Calculated properties

| crystal | symmetry | case | theory | remark | result | observed |
|---|---|---|---|---|---|---|
| monoclinic calcium cadmium arsenide Ca2CdAs2 | Cm | - | r2SCAN+rVV10 | - | magnetic moment per atom 0.0 μB/atom | - |
| wolframite-type ScTaO4 | - | - | HSE06 hybrid DFT | - | theoretical minimum direct energy gap 5.81 eV | - |
| trigonal intermetallic Rh7Pt2 | P-31m | - | r2SCAN meta-GGA | - | shear modulus μ 144.2 GPa; modulus of elasticity in tension 369 GPa | - |
| orthorhombic hafnium iron silicide Hf3Fe2Si3 | Cmcm | - | DFT (PBEsol) | - | average volume per atom 15 Å^3/atom | - |
| hexagonal titanium silicide Ti3Si | P6_3/mmc | (10-11) surface plane | r2SCAN meta-GGA | - | surface energy 2.2 J/m² | - |
| cubic lanthanum copper oxide LaCuO3 | Pm-3m | - | r2SCAN+U | - | shear modulus μ 111 GPa; modulus of elasticity in tension 278 GPa | - |
| GdV2O4 | I41/amd | - | HSE06 hybrid DFT | the magnetic order is undecided | maximum local moment m_max 6.84 μB; μ_0M_s 1.01 T | - |
| Sc5Al | P21/m | - | r2SCAN meta-GGA | - | maximum local moment m_max 0.39 μB; μ_0M_s 0.20 T; modulus of the electron spin polarization P(EF) 6 %; magnetic energy difference ΔE = E_other − EFM (lowest-energy other order) 4 meV per magnetic atom | - |
| CuGaSiSe4 | I-4 | - | r2SCAN+rVV10 | - | mass density 4.97 g/cm^3; energy relative to competing phases 0 meV per atom; E_coh per atom 3.79 eV/atom | CuGaSiSe4 (tetragonal): density = 4.74 g/cm³ |
| orthorhombic Ca2 O7 Sb2 | Imma | - | r2SCAN meta-GGA | - | B0 156 GPa | bulk modulus = 154.6 GPa (295 K, high-pressure X-ray diffraction to 9.23 GPa) |
| orthorhombic terbium copper silicide TbCuSi2 | Cmcm | (150) surface plane | r2SCAN meta-GGA | - | surface energy 1.1 J/m² | - |
| Cu2Al2Te3Se | C2 | - | HSE06+D3 | - | theoretical bandgap energy 2.1 eV | - |
| pyrochlore Ca2Ir2O7 | - | compare: mixture | LDA against the same mixture relaxed again | - | LDA energy relative to the mixture of competing phases -30 meV per atom | - |
| trigonal niobium sulfide Nb5S8 | P312 | - | r2SCAN+rVV10 | - | mass density 4.98 g/cm^3; energy relative to competing phases 12 meV per atom; E_coh per atom 5.83 eV/atom; density of states at the Fermi level 0.28 per eV per atom | - |
| rock-salt ZnO | Fm-3m | - | r2SCAN meta-GGA | - | average volume per atom 10 Å^3/atom | ZnO (P63mc): volume = 11.80 Å³/atom (diffraction) |
| tetragonal strontium scandium oxide Sr3Sc2O6 | I4/mmm | - | r2SCAN meta-GGA | - | theoretical bandgap energy 3.0 eV | - |
| Zr5Pt3 | P63/mcm | (0001) surface | r2SCAN meta-GGA | - | surface energy 1.7 J/m² | - |
| monoclinic lithium iron fluoride Li2FeF5 | C2/c | - | r2SCAN+U | - | B0 58 GPa | - |
| tetragonal Al1 B1 Cu2 O4 | I-4 | - | AFQMC on the volume (against r2SCAN) | - | AFQMC volume correction 0.6 % | - |
| rhombohedral intermetallic Ti3Nb3Sn2 | R32 | (10-14) surface plane | r2SCAN meta-GGA | - | WF 3.9 eV | - |
| rhombohedral O1 P1 Y1 Zn1 | R-3m | - | r2SCAN meta-GGA | - | B0 108 GPa | - |
| Li4FeSbO6 | C2 | - | the RPA on the spins' coupling (on r2SCAN+U's orbitals) | too small to rank the orders | RPA energy difference ΔE = E(AFM) − E(FM) -2 meV per magnetic atom | - |
| monoclinic I4 Na1 Sb1 | P2/c | - | r2SCAN+rVV10 | - | magnetic moment per atom 0.0 μB/atom | - |
| hexagonal zirconium manganese gallium germanide ZrMn6GaGe5 | P-6m2 | (20-21) surface plane | r2SCAN meta-GGA | - | surface energy 1.6 J/m² | - |
| rhombohedral intermetallic Nd3Th8 | R-3m | (01-15) surface plane | r2SCAN meta-GGA | - | WF 3.3 eV | - |
| MnAlGe | Fdd2 | double counting: fixed, bands: pbesol, kelvin: 600 | PBEsol+DMFT at 600 K with a fixed double counting, paramagnetic | - | paramagnetic DMFT band gap 0.2 eV; DMFT persistent local moment 0.43 μB; maximum DMFT instantaneous local moment √⟨m_z²⟩ 2.11 μB | MnAlGe (P4/nmm): band gap = 0 eV (metallic, no gap) |
| monoclinic thallium bismuth fluoride TlBi2F7 | P2_1/c | - | r2SCAN+rVV10 | - | average volume per atom 16 Å^3/atom | - |
| triclinic NbS3 | - | - | AMSET (on r2SCAN's bands) | - | electron mobility μn in the solar cell 283.5 cm²/Vs; hole mobility in the cell 41.4 cm²/Vs | - |
| orthorhombic zirconium titanium germanide ZrTi2Ge | Cmcm | - | r2SCAN meta-GGA | - | mass density 5.97 g/cm^3; energy relative to competing phases 4 meV per atom; E_coh per atom 5.35 eV/atom; density of states at the Fermi level 0.69 per eV per atom | - |
| Co9Se8 | Fm-3m | - | r2SCAN meta-GGA | - | mass density 6.82 g/cm^3; E_coh per atom 3.89 eV/atom; density of states at the Fermi level 0.53 per eV per atom | - |
| monoclinic rubidium telluride RbTe4 | P2_1/c | - | r2SCAN+rVV10 | - | mass density 5.09 g/cm^3; energy relative to competing phases 15 meV per atom; E_coh per atom 2.60 eV/atom | - |
| monoclinic Fe1 Ge2 Mg1 O6 | C2/c | - | r2SCAN+U | - | stabilization energy of the most stable spin configuration found, collinear or not, relative to the trial's own configuration 0.0 meV per magnetic atom; noncollinear stabilization energy with the crystal structure held fixed 0.0 meV per magnetic atom; noncollinear stabilization energy relative to the most stable collinear configuration 0.0 meV per magnetic atom; stabilisation energy of non-coplanar magnetic order with respect to the lowest-energy planar or collinear order 0.0 meV per magnetic atom; stabilization energy of the lowest collinear or noncollinear state relative to the ferromagnet 2 meV per magnetic atom; magnetization allowing for noncollinear spins 0.00 T | - |